DFT results

With r2SCAN, we obtain for CaLaGaGeTe₂ (R3̄m) an E_form of -1.16 eV atom⁻¹.
With r2SCAN, we obtain for triclinic CaSi₂O₅ an E_form of -3.12 eV atom⁻¹. As measured, it has a formation enthalpy of -2483 kJ/mol (by high-temperature oxide melt calorimetry).
Calculations on Ni₂₆Pt₆Ge₃₀BAs (Pm) with r2SCAN yield an E_form of -0.28 eV atom⁻¹.
With r2SCAN+rVV10, we obtain for V₁₄Mo₁₄O₇₆Te (R3) an E_form of -2.16 eV atom⁻¹.
With r2SCAN, we obtain for RbSrLa(PO₄)₂ (P6₄) an E_form of -3.08 eV atom⁻¹.
With r2SCAN, we obtain for Mg₂Ni₂Zn (I4/mmm) an E_form of -0.14 eV atom⁻¹.
Calculations on LiTiCoGe (F4̄3m) with r2SCAN yield an E_form of -0.51 eV atom⁻¹.
With r2SCAN+rVV10, we obtain for LiTlIn2Se4 (R-3m) an E_form of -0.82 eV atom⁻¹.
With r2SCAN+rVV10, we obtain for HgTe (Pnma) an E_form of -0.09 eV atom⁻¹. As measured, HgTe (F-43m) has a formation enthalpy of -33.89 kJ/mol.
Calculations on Nb₄Pb₂C₃ (R3̄m) with r2SCAN yield an E_form of -0.45 eV atom⁻¹.
Calculations on YFe₄B (P6/mmm) with r2SCAN yield an E_form of -0.16 eV atom⁻¹.
With r2SCAN, we obtain for BaY2Hf3Te3 (I4/mmm) an E_form of -1.00 eV atom⁻¹.
Calculations on Ti₃BN (Pnma) with r2SCAN yield an E_form of -1.22 eV atom⁻¹.
With r2SCAN+rVV10, we obtain for NaLiC₂O₄ (P1̄) an E_form of -1.70 eV atom⁻¹.
Calculations on BePtBr₆ (C222₁) with r2SCAN yield an E_form of -0.62 eV atom⁻¹.
Calculations on Rb₅Mn₂O₈(O₂)₂ (P1̄) with r2SCAN yield an E_form of -1.47 eV atom⁻¹.